[GGA-PBEsol] tetragonal silver gallium sulfide, ε_biax = +1.6% in the (110) plane: V/N = 21.3 Å3/atom; vs experiment: unstrained AgGaS2 (I-42d): volume 21.30 Å³/atom (diffraction)
[SevenNet-0 (machine-learned potential)] rhombohedral MgRh₄Ga₃ (R3̄m, No. 166), under an applied pressure of 8 GPa: V/N = 13.7 Å3/atom
[GGA-PBEsol] triclinic Pd₄In₃Sn₃ (P1̄, No. 2): V/N = 20.1 Å3/atom
[r²SCAN] orthorhombic strontium zirconate (Cmcm, No. 63): V/N = 14.0 Å3/atom; vs experiment: SrZrO3 (Pnma): volume 13.79 Å³/atom (diffraction)